Computed values

Crystal	Space group	Case	Functional	Remark	Result	experiment
ZrSiO4	#216	-	HSE03	-	calculated energy band gap 6.14 eV	ZrSiO4 (amorphous): band gap = 6.0 eV
C	#227	-	DFT-PBE	-	orientationally averaged effective hole mass (harmonic average) 0.347 m₀	hole mass = 1.1 m_e (diamond, 300 K)
Y	#229	P = 6 GPa	MEAM (force field)	-	atomic volume 29.7 A^3/atom	Y (P63/mmc) at ambient pressure: volume = 33.18 Å³/atom (diffraction)
ZnRh2O4	Fd-3m	-	DFT-PBEsol	without LO-TO splitting	highest phonon wavenumber at q = 0 (without LO–TO splitting) 600 1/cm	-
CsPbI2Br	Pmmm	started as P21/m	revPBE+D3	-	energy relative to the Pmmm phase -0.01 meV atom⁻¹	-
Hf3Al5	Pmmm	-	DFT-PBEsol	-	near-Fermi-level density of states (DOS, window half-width ≈ 0.2 eV) 0.479 states/eV per atom	-
InAlSb2	#160	-	PET-OMat-S (machine-learned potential)	-	K0 43 GPa	-
Fe2CoNi2	I4mm	-	DFT (LDA)	doubtful: it includes the strain energy of another functional's geometry	enthalpy of formation 0.11 eV per atom	-